Calculated properties

| crystal | space group | theory | energy of formation [eV per atom] | measured |
|---|---|---|---|---|
| epsilon-W2C | - | r2SCAN meta-GGA | 0.01 | W2C (hexagonal): formation enthalpy = -26.4 kJ/mol (298 K) |
| Ga10ScLu5O24 | C2, #5 | r2SCAN meta-GGA | -2.73 | - |
| MgBa2Ge2 | Cmcm, #63 | r2SCAN meta-GGA | -0.66 | - |
| In5Lu3 | Cmcm, #63 | DFT (PBE) | -0.36 | - |
| beta-VNaO3 | Pnma, #62 | r2SCAN meta-GGA | -2.49 | VNaO3 (C2/c): formation enthalpy = -1148 kJ/mol, or -2.379 eV/atom (298 K, Barin's thermochemical tables) |
| In2CuTlSe4 | R3m, #160 | r2SCAN meta-GGA | -0.56 | - |
| AlPtK | P4/nmm, #129 | r2SCAN+rVV10 | -0.54 | - |
| Al2RhY | Cmcm, #63 | r2SCAN meta-GGA | -0.89 | - |
| KCl3 | Pa-3, #205 | r2SCAN+rVV10 | -1.27 | - |
| SnPtPd4P | Pmm2, #25 | r2SCAN meta-GGA | -0.54 | - |
| HfBrCl | R-3m, #166 | HSE06+D3 | -1.54 | - |
| Mg2Pr | P4/nmm, #129 | r2SCAN meta-GGA | -0.13 | - |
| IrCoK2S4 | P2/m, #10 | r2SCAN+rVV10 | -0.85 | - |
| NaAlTe2 | I-42d | r2SCAN+rVV10 | -0.81 | - |
| CaBaSiSeS3 | Pnma, #62 | r2SCAN meta-GGA | -1.77 | - |
| PTeI | P63mc | vdW-DF3-opt2 | 0.03 | - |
| Sc3LuN4 | R-3m, #166 | r2SCAN meta-GGA | -2.13 | - |
| La2TeI2 | R-3m, #166 | r2SCAN+rVV10 | -1.73 | - |
| Pt2IrCa3Sr3 | P-62m, #189 | BEEF-vdW | -0.64 | - |
| Zn2ThGe4O12 | P4/nbm | r2SCAN meta-GGA | -2.14 | - |
| Ba2AlTaO6 | Fm-3m | r2SCAN meta-GGA | -3.31 | - |
| CuErAs2 | P4/nmm, #129 | r2SCAN meta-GGA | -0.92 | - |
| ThIr2Si2 | P4/nmm | r2SCAN meta-GGA | -1.16 | - |
| PtCaLiSb | F-43m, #216 | r2SCAN meta-GGA | -0.85 | - |
| Th3Na4Te8 | R-3m, #166 | r2SCAN+rVV10 | -1.30 | - |
| Rh3Ru3Cs2P5 | Imm2, #44 | r2SCAN+rVV10 | -0.76 | - |
| LiSiON | P42/m, #84 | r2SCAN meta-GGA | -2.01 | - |
| LiIr | P-6m2 | DFT (PBE) | -0.24 | - |
| CdNa2SiO4 | Pc, #7 | r2SCAN meta-GGA | -2.22 | - |
| RhCa2Si3 | P6/mmm, #191 | r2SCAN meta-GGA | -0.68 | - |
| Tl2S | P-3m1, #164 | r2SCAN+rVV10 | -0.40 | Tl2S (anti-CdI2 type): formation enthalpy = -97 kJ/mol, or -0.335 eV/atom |
| TaICl | F-43m, #216 | HSE06+D3 | -0.71 | - |